Formula, Space group, System, Functional, Remark, Result, measured
VMo2S4, C2/m, +2.4% uniaxial strain along [001], PBEsol, -, lattice parameter a 12.47 angstrom; cell parameter along the b axis 3.142 angstrom; unit-cell edge length c 6.101 angstrom; density 5.683 g/cm3; mean nearest-neighbour distance 2.373 angstrom; minimum first-shell distance around S 2.364 angstrom, -
LaFeO3, R-3c, spins up-up-down-down, r2SCAN, -, largest single-site spin moment (m_max) 4.035 Bohr magnetons, "LaFeO3 (Pnma): ordered moment 3.77 μB (powder, for Fe, time-of-flight neutron diffraction)"
FeNiPt₆, "I4/mmm, no. 139", -, r2SCAN, -, N(E) within ~0.2 eV of EF 0.625 states/eV per atom; spin polarisation of the electronic states near the Fermi level -25.45 %; largest single-site spin moment (m_max) 3.435 Bohr magnetons, -
Au₂CdZn, "P4/mmm, no. 123", initial structure: P4/mmm, RPA@r²SCAN, -, ΔEf -0.2 eV atom⁻¹, -
MgPb₃Se₂Te₂, "R3m, no. 160", "(101̄0) biaxial strain, ε = -2%", PBEsol, -, theoretical minimum vertical band gap 0.421 eV, -
Cu₂ZnGeS₃Te, "P1, no. 1", "P1 configuration, 42% heteroatomic pairs", PET-OMat-S (machine-learned potential), -, average volume per atom 21 Å3/atom, -
GeSn8C, R3m, at 0.5 GPa, BEEF-vdW, -, N(E) within ~0.2 eV of EF 0.220 states/eV per atom, -
V₂Au, "C2/m, no. 12", -, PBEsol, -, N(E) within ~0.2 eV of EF 0.986 states/eV per atom; isotropic shear modulus μ (Hill approximation) 62.35 GPa; isotropic Young's modulus in the Voigt–Reuss–Hill (VRH) scheme 168.7 GPa; isotropic Poisson ratio (VRH) 0.353; longitudinal acoustic velocity (polycrystalline average) 4.872 km/s; polycrystalline transverse sound velocity 2.322 km/s, -
MnIrZn₄, "Immm, no. 71", -, r2SCAN, not the ground state, net magnetization 0.7 μB per atom, -
NaFeBi₂O₆, "R3, no. 146", -, HSE06, -, average volume per atom 13 Å3/atom, -
1T-PtSe2, P-3m1, +1.8% shear strain between [1-100] and [11-20], OFR2, -, N(E) within ~0.2 eV of EF 0.184 states/eV per atom; ⟨vF⟩ 3.455 10⁵ m/s, -
La₂N₃, "P3̄m1, no. 164", -, PBEsol, -, ΔEf -0.4 eV atom⁻¹, -
LiO₂Br, "Cmcm, no. 63", -, rev-vdW-DF2, -, average volume per atom 15 Å3/atom, -
Ca₂LaBiO₆, "C2/m, no. 12", -, GW (G0W0@r²SCAN), -, theoretical minimum vertical band gap 3.561 eV, -
CrMn₂Ir, "Fm3̄m, no. 225", -, PBEsol, doubtful: the cell is unstable against strain in DFT, bulk modulus K 183 GPa, -
NiSn₂, "I4/mcm, no. 140", -, r2SCAN, -, N(E) within ~0.2 eV of EF 0.426 states/eV per atom, -